DFT results

We ran PBEsol on Ca4GaSb (space group P4/mmm) and found that its formation energy per atom is -0.60 eV/atom.

When Li2LuBiTe4 (space group P2/m) is calculated with PBEsol, the ε∞ (isotropic average) is 12.26 and the long-wavelength refractive index n∞ averaged over polarisation directions is 3.502.

When Zr4RuCu (space group Cmmm) (biaxially strained by -1% in the (100) plane) is calculated with PBEsol+DMFT, the max. long-lived d moment (PM state) is 0.064 μ_B, the max. instantaneous d moment is 1.476 μ_B and the quasiparticle mass enhancement factor m*/mb is 1.026.

We ran r2SCAN+D3(BJ) on As2Se3 (space group C2/m) (uniaxial strain ε = -1.5% along [010]) and found that its volume per atom is 24.0 Å³ per atom. In the lab, unstrained As2Se3 (C2/m) shows a volume of 23.13 Å³/atom (diffraction).

When NiSn2 (space group Fm-3m) is calculated with PET-OMat-S (machine-learned potential), the formation energy per atom is -0.17 eV/atom.

When Ca3N2 (space group R-3c) is calculated with PBEsol, the theoretical E_gap is 0.83 eV. Measurements on Ca3N2 (α, anti-bixbyite, Ia-3) find a band gap of 1.55 eV.

When La3YS6 (space group P3m1) (-0.5% biaxial strain in the (11-20) plane) is calculated with PBEsol, the volume per atom is 24.7 Å³ per atom.

We ran rVV10 on HfSe2 (space group R-3m) and found that its unit-cell parameter a is 3.797 Å, its lattice parameter c is 19.04 Å, its volumetric mass density is 7.053 g/cm^3 and its average distance from each atom to its closest neighbor is 2.706 Å. Experimentally, HfSe2 (P-3m1) has a density of 7.46 g/cm³.